According to MACE-MPA-0 (machine-learned potential), Ag2CaSe2 in #164 (remark: without LO-TO splitting) has a highest zone-center phonon of 168 cm⁻¹.

At the PET-OMAD-S (machine-learned potential) level, Ag2BaSi2 in #139 (on the lattice of BaAg2Ge2) (remark: without LO-TO splitting) shows a highest zone-center phonon of 322 cm⁻¹.

At the DFT-PBEsol level, Cs2BaCaZnSe4 in Cm (+1% biaxial strain in the (010) plane) (remark: without LO-TO splitting) shows a highest zone-center phonon of 257 cm⁻¹.

At the HISS+SOC level, Cs4TeSe in P4/mmm (remark: without LO-TO splitting) shows a highest zone-center phonon of 94 cm⁻¹.

At the DFT (LDA) level, AlB2-type CaSi2 in P6/mmm (at 5 GPa) (remark: without LO-TO splitting) shows a highest zone-center phonon of 464 cm⁻¹. Experimentally, CaSi2 (layered Zintl phase, R-3m) at ambient pressure has a highest zone-centre phonon of 415 cm⁻¹ (powder, Raman spectroscopy).

According to DFT-HSE06, CuLiS in #194 (remark: without LO-TO splitting) has a highest zone-center phonon of 360 cm⁻¹.

According to DFT-PBEsol, MgSe in #136 (+3.38% shear strain between [001] and [110]) (remark: without LO-TO splitting) has a highest zone-center phonon of 310 cm⁻¹.

According to DFT-PBEsol, NiRuY2Zn in #44 (+2% biaxial strain in the (001) plane, other dimensions held) (remark: without LO-TO splitting) has a highest zone-center phonon of 190 cm⁻¹.

According to PET-OMat-S (machine-learned potential), BeZnS2 in P-4m2 (remark: without LO-TO splitting) has a highest zone-center phonon of 552 cm⁻¹.

At the DFT-PBEsol level, AlF6LiRb2 in #225 (remark: without LO-TO splitting) shows a highest zone-center phonon of 533 cm⁻¹.

According to DFT-PBEsol, ordered Cs0.5Li0.5S in #44 (remark: without LO-TO splitting) has a highest zone-center phonon of 485 cm⁻¹.

At the DFT-r2SCAN level, C2LiO2 in #12 (-1% biaxial strain in the (010) plane) (remark: without LO-TO splitting) shows a highest zone-center phonon of 1858 cm⁻¹.

According to SOGGA11, CaRuZn2 in #123 (remark: without LO-TO splitting) has a highest zone-center phonon of 238 cm⁻¹.

According to MACE-MPA-0+D3(BJ) (machine-learned potential), LiNSeTh in #166 (+4.5% shear strain between [11-20] and [1-100]) (remark: without LO-TO splitting) has a highest zone-center phonon of 552 cm⁻¹.

At the PET-OMat-S (machine-learned potential) level, CsHgKTe in #216 (remark: without LO-TO splitting) shows a highest zone-center phonon of 81 cm⁻¹.

At the DFT-r2SCAN level, Se3Y2 in #15 (remark: without LO-TO splitting) shows a highest zone-center phonon of 230 cm⁻¹.